First-principles data

Q: What does GGA-PBE give for Si3P4 in P31c (remark: doubtful: it includes the strain energy of another functional's geometry)?
A: The enthalpy of formation is 0.00 eV per atom.

Task: estimate the GGA-PBE result for Co$_{2}$IrNi in R-3m (remark: not the ground state).
Answer: mean atomic volume 12.2 Å³ per atom

Q: What does vdW-DF-C09 give for S$_{5}$Sc$_{2}$Zn$_{2}$ in P-3m1?
A: The hole eff. mass (directional harmonic avg.) is 0.982 m_0, the VRH shear modulus G is 35.44 GPa, the Hill Young's modulus E$_{H}$ is 89.03 GPa, the single-crystal elastic constant C11 is 147.8 GPa and the single-crystal elastic constant C12 is 43.82 GPa.

Task: estimate the GGA-PBEsol result for Ge$_{3}$Pt$_{7}$Si$_{5}$Ti in Pm (ε_[100] = +2.25%, uniaxial).
Answer: mean atomic volume 15.5 Å³ per atom

Task: estimate the GGA-PBE result for MnRu$_{4}$ in R-3m.
Answer: average DOS within approximately ±0.2 eV of the Fermi level 1.276 states/eV per atom

Task: estimate the PET-MAD-S 1.6 (machine-learned potential) result for TiWSn4 in Fdd2 (+4.5% biaxial strain in the (001) plane, other dimensions held).
Answer: strain energy E$_{s}$ 52.42 meV per atom and mean in-plane stress (negative in compression) 8.209 GPa

Task: estimate the PET-MAD-S 1.6 (machine-learned potential) result for Cd$_{2}$S$_{3}$Zn in I-4m2.
Answer: single-crystal elastic constant C44 28.63 GPa, ν$_{VRH}$ 0.356, longitudinal acoustic velocity (polycrystalline average) 4.464 km s⁻¹, shear sound speed (polycrystalline) 2.109 km s⁻¹ and Debye temperature Θ$_{D}$ from the average sound velocity 247.4 K

Q: What does GGA-PBE give for AlGaN$_{2}$ in P3m1 (+2.25% (0001) biaxial strain, out-of-plane dimension fixed)?
A: The softest optical mode frequency at q = 0 (negative if unstable) is 185.6 1/cm, the mean high-frequency relative permittivity is 5.332, the n$_{∞}$ (orientational average) is 2.309 and the birefringence Δn (n$_{e}$ − n$_{o}$) is 0.019.
Measurements on Al0.5Ga0.5N (alloy, P63mc) find an electronic permittivity of 4.4 (film, in the basal plane, infrared ellipsometry).

Q: What does r2SCAN meta-GGA give for Ga6Al2TeSe7 in P3m1?
A: The effective mass of electrons is 0.46 m_0.

Q: What does DFT-LDA give for CaClF in P4/nmm ((001) in-plane biaxial strain of +0.75%)?
A: The relative change in the (001) interplanar spacing is -0.899 %.

Task: estimate the GGA-PBEsol result for Hf$_{4}$N$_{5}$Zr in R-3m (under 5 GPa).
Answer: average DOS within approximately ±0.2 eV of the Fermi level 0.321 states/eV per atom

Task: estimate the r2SCAN+D3(BJ) result for MoSe$_{2}$Te$_{2}$W in P-6m2.
Answer: effective mass of electrons 0.64 m_0

Q: What does r2SCAN meta-GGA give for Ba$_{2}$NbO$_{6}$Ti in P4/mmm (remark: without LO-TO splitting)?
A: The top zone-centre optical mode is 652 1/cm.

Task: estimate the PBE+D3(BJ) result for In$_{2}$SSe in P6$_{3}$mc (under 2 GPa) (remark: without LO-TO splitting).
Answer: top zone-centre optical mode 282 1/cm

Task: estimate the PBE+U result for Eu$_{6}$Ni$_{16}$Si$_{7}$ in Fm-3m.
Answer: enthalpy of formation -0.36 eV per atom

Task: estimate the DFT-LDA result for a freestanding sheet of Se$_{2}$Zr.
Answer: softest optical mode frequency at q = 0 (negative if unstable) 111.9 1/cm

Task: estimate the GGA-PBEsol result for FeMnNi$_{5}$Pt in P4/mmm ((100) in-plane biaxial strain of -2%).
Answer: unit-cell edge length c 6.961 Å, D$_{calc}$ 11.09 g/cm³, ⟨d$_{NN}$⟩ 2.456 Å, minimum distance from Mn to its nearest neighbors 2.446 Å, maximum first-shell bond length around manganese 2.540 Å and relative change in the (100) interplanar spacing 2.224 %

Task: estimate the GGA-PBE result for beta-Zn2P2O7 in C2/m (at 3 GPa).
Answer: mean atomic volume 10.9 Å³ per atom
Experimentally, Zn2P2O7 (C2/c) at ambient pressure has a volume of 10.96 Å³/atom (diffraction).

Task: estimate the GGA-PBEsol result for C$_{2}$InNb in P6$_{3}$mc ((11-20) in-plane biaxial strain of -1.2%).
Answer: lattice parameter a 3.512 Å, unit-cell edge length c 11.14 Å, D$_{calc}$ 6.390 g/cm³, ⟨d$_{NN}$⟩ 2.041 Å, minimum distance from C to its nearest neighbors 1.937 Å and maximum first-shell bond length around carbon 2.297 Å

Task: estimate the r2SCAN meta-GGA result for Pb$_{2}$SeTe in P2/m (P4/mmm atomic arrangement).
Answer: relative energy vs. Pm ordering 24.29 meV per atom

Task: estimate the GGA-PBEsol result for GeSi$_{2}$ in P3m1.
Answer: mean atomic volume 20.8 Å³ per atom

Q: What does HSEsol give for CaIn$_{3}$NaP$_{4}$ in P-43m?
A: The calculated direct band gap is 1.071 eV.

Task: estimate the DFT-LDA result for wurtzite CdS in P63mc.
Answer: mean atomic volume 24.1 Å³ per atom
As measured, it has a volume of 25.12 Å³/atom (diffraction).

Q: What does PET-OMat-S (machine-learned potential) give for GeTe in P6$_{3}$/mmc (remark: doubtful: it includes the strain energy of another functional's geometry)?
A: The enthalpy of formation is -0.04 eV per atom.
In experiments on GeTe (R3m), the formation enthalpy is -33.4 kJ/mol (298 K).

Task: estimate the DFT-LDA result for Al$_{3}$As$_{2}$P in P3m1.
Answer: shear sound speed (polycrystalline) 3.653 km s⁻¹ and Debye temperature Θ$_{D}$ from the average sound velocity 434.6 K

Q: What does GGA-PBE give for CdTe$_{2}$Zn in P3m1 (ε_[11-20] = -0.75%, uniaxial)?
A: The mean atomic volume is 32.8 Å³ per atom.

Q: What does r2SCAN meta-GGA give for a freestanding sheet of S$_{5}$Se$_{3}$Zr$_{4}$?
A: The calculated direct band gap is 1.033 eV.

Task: estimate the PET-OMat-S (machine-learned potential) result for ScNbSi2 in Amm2.
Answer: enthalpy of formation -0.38 eV per atom

Task: estimate the r2SCAN meta-GGA result for LiO$_{5}$V$_{2}$ in Pmn2$_{1}$.
Answer: magnetic moment per atom 0.12 μB/atom

Q: What does GGA-PBEsol give for a freestanding sheet of Br$_{4}$CoNi?
A: The calculated electronic band gap is 0.00 eV.

Q: What does PET-OMAD-S (machine-learned potential) give for CaHI in P6$_{3}$/mmc?
A: The enthalpy of formation is -1.17 eV per atom.

Q: What does r2SCAN0 give for La$_{2}$MgO$_{6}$Ti in R-3?
A: The calculated electronic band gap is 5.91 eV.